DFT results

crystal; space group; case; method; remark; result; experiment
LuNi₅; No. 191; -; DFT (PBEsol); -; net spin moment 0.2 Bohr magnetons per atom; -
nickel monosilicide (NiSi); No. 123; -; SCAN; -; average DOS within approximately ±0.2 eV of the Fermi level 0.357 states/eV per atom; -
Sn₃GeO₄; No. 12; pressure: 6 GPa; GLLB-SC; doubtful; directional harmonic mean hole mass ⟨1/mh*⟩⁻¹ 1.494 m0; -
hafnium(III) nitride (HfN); No. 187; -; DFT-LDA; doubtful; Fermi velocity averaged over the Fermi surface 3.502 10⁵ m/s; -
NaLiMn4S8; F-43m; -0.5% biaxial strain in the (110) plane; DFT (PBEsol); -; "volumetric mass density 3.478 g/cm^3; ⟨dNN⟩ 2.331 Å; min. Na–1NN distance 2.460 Å; maximum distance from Na to its first-shell neighbors 2.468 Å; ε⊥ (normal to the (110) plane) 0.623 %"; -
CoNiSi2Ge2; R-3m; -; DFT (PBEsol); -; formation enthalpy -0.4 eV per atom; -
GeSc₄Te₇; No. 164; (0001) plane strained biaxially by +0.8%; rev-vdW-DF2; -; "lattice parameter along the a axis 4.161 Å; unit-cell parameter c 23.61 Å; volumetric mass density 5.375 g/cm^3; ⟨dNN⟩ 2.894 Å; min. Te–1NN distance 2.842 Å; maximum distance from Te to its first-shell neighbors 3.060 Å"; -
NiAs-type nickel sulphide; -; -; optB88-vdW; -; atomic volume 14 Å^3/atom; volume 13.60 Å³/atom (diffraction)
GeSe; -; sheet, +0.75% uniaxial strain along a shortest lattice vector; DFT (PBE); -; ionization energy 4.5 eV; -
Pb₃LaTa₃O₁₂; No. 160; -; DFT (PBEsol); -; atomic volume 13 Å^3/atom; -
HfZrSe₂Te₂; No. 6; -; PBE+D3(BJ); -; "lattice parameter along the a axis 6.362 Å; lattice parameter b 3.799 Å; unit-cell parameter c 6.578 Å; volumetric mass density 7.133 g/cm^3; ⟨dNN⟩ 2.733 Å; conventional-cell β 90.02 degrees"; -
hexagonal lanthanum sesquioxide; No. 164; -; HSE06@PBE; -; calculated direct band gap 5.780 eV; La2O3 (C-form, Ia-3): optical gap 5.6 eV (film, onset of strong absorption, UV absorption edge)
pyrochlore lutetium dititanate; -; -; DFT (PBEsol); -; atomic volume 11 Å^3/atom; -
LiPd₂Sn; No. 225; -; DFT (PBEsol); without LO-TO splitting; highest Γ-point phonon frequency 360 cm-1; -
gallium monosulfide (GaS); No. 194; B4-type starting model; PBE+D3(BJ); -; "average DOS within approximately ±0.2 eV of the Fermi level 0.367 states/eV per atom; Fermi velocity averaged over the Fermi surface 6.565 10⁵ m/s; energy relative to the P6̄m2 phase 282.9 meV atom⁻¹"; -
Na₄Br₃Cl; No. 221; pressure: 1.5 GPa; rev-vdW-DF2; -; atomic volume 24 Å^3/atom; -